Calculated properties

We ran DFT-PBEsol on iron (Fe) [Im-3m, No. 229] and found that its cell parameter a is 2.788 angstrom. Experimentally, Fe (Im-3m) has a = 2.866 Å (bcc, 293 K, high-purity iron). When MgCo6Ge6 [P6/mmm] is calculated with DFT-r2SCAN, the cell parameter a is 5.015 angstrom and the c lattice constant is 7.621 angstrom. When it is measured, a = 5.071, c = 7.745 Å (diffraction). We ran DFT-r2SCAN on wurtzite GaN with Sc on 16.7% of the cation sites ((0001) film at +2% biaxial strain, one quasi-random Ga40Sc8N48 cell) (remark: not checked against measurements) and found that its a-axis lattice constant is 3.307 angstrom and its c-axis lattice constant is 5.131 angstrom. When Sc-doped layered hexagonal GaN (41.7% of cation sites, layers held flat) (epitaxial constraint: wurtzite-phase (0001), biaxial strain +3%, single quasirandom configuration, Ga28Sc20N48) is calculated with DFT-PBEsol (remark: not checked against measurements), the a-axis lattice constant is 3.431 angstrom and the c-axis lattice constant is 4.588 angstrom.